DFT results

Crystal; Space group; Case; Theory; Remark; Result; experiment
AgO; P42/mmc; +0.75% biaxial strain in the (001) plane; PET-OMat-S (machine-learned potential); without LO-TO splitting; maximum zone-center phonon frequency (no LO-TO splitting) 426 1/cm; -
barium aluminum tantalate; P4/mmm, no. 123; -; MS2; doubtful; electron effective mass m* 0.43 m₀; -
CaGa₂Al₂; C2/m, no. 12; -; SevenNet-l3i5 (machine-learned potential); without LO-TO splitting; maximum zone-center phonon frequency (no LO-TO splitting) 364 1/cm; -
ordered W₀.₅Mo₀.₅S₂; -; 2D sheet, biaxially strained in plane by +1.5%; HSEsol; -; ionization potential 6.3 eV; -
RbSb₂; Fd-3m, no. 227; at the lattice parameters of KSb₂; PBEsol+D3(BJ); -; computed E_gap 0.0 eV; -
zirconium silicon telluride; P4/nmm, no. 129; -; GGA-PBE; doubtful; c-axis lattice parameter 10.07 Å; a = 3.7, c = 9.51 Å
ScAl₂BN₄; Amm2, no. 38; -; PBE+D3(BJ); -; mean atomic volume 13 Å^3/atom; -
Ti₂CSi; Pmmn, no. 59; -; PET-OMat-S (machine-learned potential); without LO-TO splitting; maximum zone-center phonon frequency (no LO-TO splitting) 639 1/cm; -
ordered Ta₀.₅Nb₀.₅N; P3m1, no. 156; -; GGA-PBE; -; mean atomic volume 13 Å^3/atom; -
ordered AlP₀.₅As₀.₅; R3m, no. 160; -1.2% (11-20) biaxial strain; GFN1-xTB (tight binding); -; mean atomic volume 21 Å^3/atom; -
BiVS₄; P-6m2, no. 187; -; LDA; doubtful: it includes the strain energy of another functional's geometry; ΔEf -0.4 eV/atom; -
K2AgBr3; P-3m1; on the lattice of K2AgCl3; r²SCAN; -; computed E_gap 3.4 eV; -